Simulation summary

We ran DFT (LDA) on Ge2SbInTe5 (#156) and found that its formation energy is -0.14 eV/atom. When beta-quartz SiO2 (+2% biaxial strain parallel to (10-10), zero out-of-plane strain) is calculated with non-SCC DFTB (tight binding), the energy relative to the unstrained cell is 10.80 meV/atom and the mean in-plane stress, positive in tension is 6.423 GPa. When BaCsI3 (#62) is calculated with WC, the formation energy is -1.90 eV/atom. We ran PBE+D3(BJ) on SbB3N4 (Pmm2) and found that its volume is 13.1 Å³/atom. We ran DFT-PBEsol on Mg2SiO4 (P-3m1) (+1% uniaxial strain along [0001]) and found that its hole mass (harmonic mean over directions) is 3.302 m_e, its energy relative to the unstrained cell is 1.022 meV/atom and its uniaxial stress, positive in tension is 3.077 GPa. We ran MACE-MPA-0 (machine-learned potential) on AgCo (#187) (uniaxial [11-20] strain of -3%, laterally clamped) and found that its energy relative to the unstrained cell is 11.19 meV/atom and its uniaxial stress, positive in tension is -8.632 GPa. When PbGe (#216) is calculated with r2SCAN+rVV10, the volume is 31.8 Å³/atom. When VSSe (#156) is calculated with PBE+D3(BJ), the density is 5.035 g/cm³, the mean distance to the nearest neighbour is 2.396 Å, the lattice constant a is 3.212 Å, the lattice constant c is 23.92 Å and the mean distance from the V site to its 6 nearest neighbours is 2.409 Å. When Ti3HfO8 (#3) ((001) biaxial strain, ε = +2%) is calculated with DFT-r2SCAN, the hole mass (harmonic mean over directions) is 1.811 m_e and the mean in-plane stress, positive in tension is 6.657 GPa. We ran DFT-PBE on Ni3Pd2PtSi3 (#38) and found that its lattice constant a is 3.508 Å, its lattice constant b is 10.63 Å, its lattice constant c is 6.188 Å, its density is 9.616 g/cm³, its mean distance to the nearest neighbour is 2.374 Å and its shortest distance from Si to its first shell of neighbours is 2.325 Å. We ran GFN1-xTB (tight binding) on WS2 (P63/mmc) (+2% biaxial strain in the (0001) plane) and found that its volume is 17.6 Å³/atom. Experiment gives unstrained WS2 (P63/mmc) a volume of 17.68 Å³/atom (diffraction). We ran DFT-PBEsol on AlSc2N3 (#156) (with the lattice vectors of Ga2AlN3) and found that its computed band gap is 2.42 eV. We ran optB88-vdW on Ga2In2SSe3 (#156) (-1.5% biaxial strain parallel to (0001), zero out-of-plane strain) and found that its computed smallest direct gap is 0.580 eV. We ran rVV10 on MgSnO2 (#99) and found that its computed band gap is 1.54 eV. When Mn6Cu2CO (P4/mmm) is calculated with DFT-PBEsol, the density of states within about 0.2 eV of the Fermi level is 0.680 states/eV per atom, the spin polarisation near the Fermi level is -12.26 % and the largest spin moment on one atom is 3.023 μB. We ran DFT-r2SCAN on InGaPSb (R3m) (-0.75% biaxial strain in the (0001) plane) and found that its computed smallest direct gap is 0.440 eV. When Sn2GeSi2 (#160) is calculated with SevenNet-0 (machine-learned potential), the volume is 26.9 Å³/atom. When Ru3W2 (#166) is calculated with revTPSS (remark: doubtful: it includes the strain energy of another functional's geometry), the formation energy is 0.19 eV/atom. We ran DFT (LDA) on Ni2RuPtSi4 (#6) and found that its volume is 12.8 Å³/atom. When VFeBa2O6 (#25) is calculated with DFT-PBEsol, the volume is 12.2 Å³/atom. We ran DFT-r2SCAN on TaBiSr2O6 (#25) (under 4 GPa pressure) and found that its volume is 15.9 Å³/atom. We ran Stillinger-Weber (force field) on Zn3SeTe2 (#44) and found that its bulk modulus is 69 GPa. We ran DFT-PBEsol on rock-salt TiN (Fm-3m) and found that its density of states within about 0.2 eV of the Fermi level is 0.401 states/eV per atom, its mean Fermi velocity is 7.371 10⁵ m/s, its shear modulus (Hill average) is 200.7 GPa, its Young's modulus (Hill average) is 492.8 GPa, its elastic constant C11 is 643.1 GPa and its elastic constant C12 is 131.0 GPa. As measured, it has a shear modulus of 173 GPa (Brillouin scattering), a Young's modulus of 350 GPa, a C11 of 625 GPa (cubic) and a C12 of 165 GPa (cubic). When Cd6S5Se (#8) ((001) biaxial strain, ε = +2%) is calculated with DFT-PBEsol, the longest distance from Se to its first shell of neighbours is 2.639 Å and the strain normal to the (001) plane is -2.541 %. When huntite-type Sc3YB4O12 is calculated with DFT-PBEsol (remark: doubtful), the electron effective mass is 5.55 m_e. We ran DFT-PBE on Nb2SrLi2O7 (#63) and found that its longest distance from O to its first shell of neighbours is 2.202 Å. When Na5In3O4 (#6) is calculated with SevenNet-l3i5 (machine-learned potential), the lowest optical phonon at the zone centre (negative if imaginary) is -38.52 cm⁻¹. When SnGe4Si (P3m1) (-2.25% biaxial strain in the (11-20) plane) is calculated with MACE-MPA-0 (machine-learned potential) (remark: without LO-TO splitting), the highest zone-center phonon is 344 cm-1. When Hf2Ge2PI (P4mm) (on the lattice of Hf2Si2PI) is calculated with optB86b-vdW, the computed band gap is 0.00 eV. We ran DFT-PBEsol on cubic perovskite VSrO3 (remark: doubtful) and found that its largest spin moment on one atom is 0.254 μB. We ran MACE-MPA-0 (machine-learned potential) on Nb2TiHfO8 (#121) and found that its elastic constant C11 is 362.6 GPa, its elastic constant C12 is 157.8 GPa, its elastic constant C13 is 118.7 GPa, its elastic constant C33 is 271.2 GPa and its elastic constant C44 is -80.48 GPa. We ran DFT-PBE on a sheet of WTe2 (+4% uniaxial strain in its plane, at right angles to a shortest lattice vector) and found that its transverse strain in the plane is -1.682 %.